monoclinic TaSbO5 (space group #6), N(O) (next to 2 Sb), 1 of 20 replaced / HSE06 / calculated max. energy gap near E_F: 2.953 eV / calculated electronic gap between occupied and empty levels: 2.953 eV / net magnetic moment of the simulation cell (spin only): 1 μ_B / largest single-site spin moment (m_max): 0.731 μ_B
L12-ordered Fe3Pt, (111) facet, t_film = 8.6 Å / r2SCAN (remark: doubtful) / mean density of states in a window of roughly ±0.2 eV centred on E_F: 1.166 states/eV per atom
HInO2 (space group Pmn21), (100) surface, 6.6 Å film / revPBE / electron affinity χ: 4.62 eV
α-Ga2O3 / PBEsol / calculated E_g: 2.31 eV [observed: band gap 5.1 eV (α, corundum)]
monoclinic Co2SbAsSe2 (space group #4) / PET-OMat-S (machine-learned potential) / cell volume per atom: 17.2 Å3/atom
hexagonal Y4Sb2S3 (space group #187), Ge(Sb) (site 1 of 2), 25% Ge substitution / rSCAN (remark: doubtful) / net magnetic moment of the simulation cell (spin only): 0.185 μ_B / largest single-site spin moment (m_max): 0.021 μ_B
Li2Sb2SeS3 (space group P1) / HSE06 (remark: doubtful: it includes the strain energy of another functional's geometry) / mixing energy relative to LiSbS2 and LiSbSe2 in the C2/c structure: 4.618 meV atom⁻¹
orthorhombic Fe3PtPdNi (space group #38) / r2SCAN / mean density of states in a window of roughly ±0.4 eV centred on E_F: 0.563 states/eV per atom / spin polarization near the Fermi level: -52.91 % / largest single-site spin moment (m_max): 3.136 μ_B
orthorhombic Pd2Al (space group #62), (010) facet, t_film = 6.2 Å / PBE / surface energy γ: 1.56 J/m^2
pyrite-type ZnSe2 (space group Pa-3), (110) surface, 4.4 Å film / PBEsol / ⟨d_NN⟩: 2.416 Å / vertical distance between the film's topmost and bottommost nuclei: 4.406 Å / min. internuclear distance: 2.398 Å
trigonal WSeTe (space group #164), 2D sheet, 4 ML / SCAN / VBM depth below vacuum: 4.20 eV
Zr3Si3N8 (space group R3), O substituting for N (next to 3 Si), 1 in 16 / MACE-MPA-0 (machine-learned potential) / substitution energy: -2.40 eV
NiSi (space group Pmmn) / r2SCAN / cell volume per atom: 11.3 Å3/atom [observed: NiSi (Pnma): volume 12.09 Å³/atom (diffraction)]
B2 TaW, Ta(W)^{0}, 32-atom simulation cell, Ta-rich chemical potentials / PBE (remark: doubtful) / E_f: 0.01 eV
rhombohedral GaVC2 (space group #160), Va(C)^{0} (next to 1 Ga and 3 V), 28-atom supercell / PBEsol (remark: doubtful: the moment doesn't fit the electron count, so bands are partly filled on this k-mesh) / net magnetic moment of the simulation cell (spin only): 1.848 μ_B / largest single-site spin moment (m_max): 0.417 μ_B
monoclinic Mg2ZnHgSeTe3 (space group #6) / B3LYP (remark: doubtful: it includes the strain energy of another functional's geometry) / mixing energy relative to Mg2Hg2SeTe3 and Mg2Zn2SeTe3 in the Pm structure: 6.241 meV atom⁻¹